Computed values

With r²SCAN, we obtain for Ra2ZnWO6 (Fm-3m) a crystallographic density D_x of 9.441 g/cc, a mean nearest-neighbour distance of 2.159 Å, a unit-cell parameter a of 8.247 Å and a mean distance between the tungsten site and the 6 closest atoms of 1.938 Å.
Calculations on Mg2CdHg4S7 (R3m) (+0.5% biaxial strain in the (0001) plane) with r²SCAN yield a volume of 25.1 Å³ per atom.
Calculations on SrPt2ZnIn (I-4m2) with PET-OMAD-S (machine-learned potential) yield a volume of 21.0 Å³ per atom.
Calculations on Cs2Cd2SPo2 (C2/m) (+1% axial strain in the [001] direction) with r²SCAN yield a lowest zone-center optical phonon frequency (negative if imaginary) of 32.96 cm⁻¹.
With HISS+SOC, we obtain for Mg2PbZnSe4 (I-42m) (at the lattice parameters of Mg2HgZnSe4) a calculated direct gap E_g,dir of 2.424 eV.
With PBEsol, we obtain for Ti3WPd2 (Cmmm) (under 3 GPa) a density of states N(E) averaged over approximately E_F ± 0.2 eV of 0.926 states/eV per atom.
Calculations on LiMoOsAl (F-43m) (+2.4% (001) biaxial strain) with MS0 yield a density of states N(E) averaged over approximately E_F ± 0.2 eV of 0.103 states/eV per atom, an E(ε) − E(0) of 13.23 meV/atom and a mean in-plane stress (negative in compression) of 6.426 GPa.
With r²SCAN, we obtain for AuCrSe2 (R3m) a calculated bandgap of 0.28 eV.
Calculations on W2IrCo (P4/mmm) (at the lattice parameters of W2IrRh) with HSE06 yield a calculated bandgap of 0.00 eV.
With SevenNet-0 (machine-learned potential), we obtain for ScTi2RuN (I4/mcm) a lowest zone-center optical phonon frequency (negative if imaginary) of -51.88 cm⁻¹.
With PBEsol, we obtain for Cs2AgF5 (P4/mmm) (remark: doubtful: it relaxed to a cell whose proportions differ from the given one's by over 8%) a bulk modulus of 19 GPa.
With PET-OMAD-S+D3(BJ) (machine-learned potential), we obtain for ScAlSb2S6 (R3m) a formation energy from the elements of -0.96 eV per atom.
With PET-OMat-S (machine-learned potential), we obtain for AgMg3Zn2 (Amm2) a lowest zone-center optical phonon frequency (negative if imaginary) of 68.88 cm⁻¹.
With HSE06, we obtain for TaPt2 (Immm) (under 6 GPa) a volume of 15.4 Å³ per atom. In experiments on TaPt2 (Cmcm) at ambient pressure, the volume is 15.90 Å³/atom (diffraction).
Calculations on Ti3Mo3SnGe (R3) with r²SCAN yield a crystallographic density D_x of 8.019 g/cc, a mean nearest-neighbour distance of 2.542 Å, a unit-cell parameter a of 7.167 Å, a unit-cell parameter c of 8.699 Å and a mean distance between the titanium site and the 14 closest atoms of 2.943 Å.
With evGW0@r²SCAN, we obtain for NaLiAg2HfS4 (P-42m) (-1% biaxial strain in the (001) plane) a calculated bandgap of 3.10 eV.